Simulation summary

- zinc-blende AlP (F-43m): GGA-PBE volume 21.2 Å³/atom
- beta-Si$_{3}$N$_{4}$: DFT-LDA volume 10.3 Å³/atom [experimental value: volume 10.42 Å³/atom (diffraction)]
- Al$_{2}$Ga$_{3}$N$_{2}$Sb$_{3}$ (Imm2): PET-MAD-S 1.6 (machine-learned potential) volume 20.3 Å³/atom
- Pt$_{3}$Ge$_{2}$ (Cmcm), +2.4% uniaxial strain along [010]: SevenNet-0 (machine-learned potential) volume 16.7 Å³/atom [experimental value: unstrained Pt3Ge2 (Pnma): volume 15.83 Å³/atom (diffraction)]
- Mn$_{2}$KAs$_{2}$ (I4/mmm): GGA-PBE (remark: not the ground state) volume 20.8 Å³/atom
- Ta3VO10 (Pm), +3.6% biaxial strain in the (001) plane: PET-OMat-S (machine-learned potential) volume 14.4 Å³/atom
- CoKO$_{2}$ (I-4), -0.75% biaxial strain in the (001) plane: GGA-PBE volume 15.1 Å³/atom [experimental value: unstrained CoKO2 (P4/nmm): volume 14.36 Å³/atom (diffraction)]
- SiGe$_{7}$ (P-43m), +1.6% biaxial strain in the (111) plane: GFN1-xTB (tight binding) volume 24.5 Å³/atom
- Cr$_{4}$FeMgO$_{8}$ (Imm2), -1.5% uniaxial strain along [100]: GGA-PBE volume 10.5 Å³/atom
- In$_{4}$PSb$_{3}$ (P3m1): PBE+D3(BJ) volume 32.9 Å³/atom
- Sn$_{3}$Cu$_{2}$AuNi$_{6}$ (Immm), +2% biaxial strain in the (100) plane: MACE-MPA-0 (machine-learned potential) volume 14.1 Å³/atom
- hexagonal close-packed Pt: MACE-MPA-0 (machine-learned potential) volume 15.9 Å³/atom [experimental value: Pt (Fm-3m): volume 15.09 Å³/atom (diffraction)]
- AuInSbCl (R3m), at 1.5 GPa: AM05 volume 25.5 Å³/atom
- Zn$_{2}$MgO$_{3}$ (C222): rigid-ion Morse (force field) volume 11.8 Å³/atom
- ScYSi$_{2}$O$_{7}$ (C2): GGA-PBEsol volume 12.1 Å³/atom
- ZnMgO$_{2}$ (P3m1), P3m1 order with 50% unlike pairs: r2SCAN meta-GGA volume 11.8 Å³/atom
- MoW$_{3}$O$_{12}$ (Pmm2): r2SCAN meta-GGA volume 14.0 Å³/atom
- Hf2TiCrN4 (P2/m): MACE-MPA-0 (machine-learned potential) volume 10.4 Å³/atom
- TaSbSe$_{5}$ (P2/m): MACE-MPA-0 (machine-learned potential) volume 30.3 Å³/atom
- GaLu$_{4}$LiS$_{8}$ (F-43m): optB88-vdW volume 23.1 Å³/atom
- 4H-Ge, -1.2% biaxial strain in the (0001) plane: GFN1-xTB (tight binding) volume 24.0 Å³/atom [experimental value: unstrained Ge (Fd-3m): volume 22.64 Å³/atom (298 K, diffraction)]
- wurtzite AlAs (P6$_{3}$mc), -1.5% biaxial strain in the (0001) plane: DFT-LDA volume 22.0 Å³/atom [experimental value: unstrained AlAs (F-43m): volume 22.67 Å³/atom (diffraction)]
- VNb$_{2}$TaO$_{10}$ (Pm): r2SCAN meta-GGA volume 13.2 Å³/atom
- AlGa$_{2}$N$_{3}$ (P3m1): GGA-PBEsol volume 11.1 Å³/atom
- GeSiCSn (P3m1): PET-OMat-S (machine-learned potential) volume 19.0 Å³/atom
- BaPbH6 (R-3m): WC volume 13.1 Å³/atom
- NaCl-type BAs: MACE-MPA-0 (machine-learned potential) volume 12.7 Å³/atom [experimental value: BAs (F-43m): volume 13.63 Å³/atom (diffraction)]
- Zr$_{2}$Hf$_{3}$N$_{5}$ (R-3m): GGA-PBE volume 11.9 Å³/atom
- MoNi$_{6}$Si$_{6}$ (P6/mmm), +1.2% biaxial strain in the (0001) plane: MACE-MPA-0 (machine-learned potential) volume 12.0 Å³/atom
- CdI2-type FeBr$_{2}$: rev-vdW-DF2 volume 24.3 Å³/atom [experimental value: volume 25.63 Å³/atom (293 K, diffraction)]
- AlInP$_{2}$ (P-4m2): DFT-LDA volume 22.2 Å³/atom
- Hf2SSe2Te (P3m1): rev-vdW-DF2 volume 25.2 Å³/atom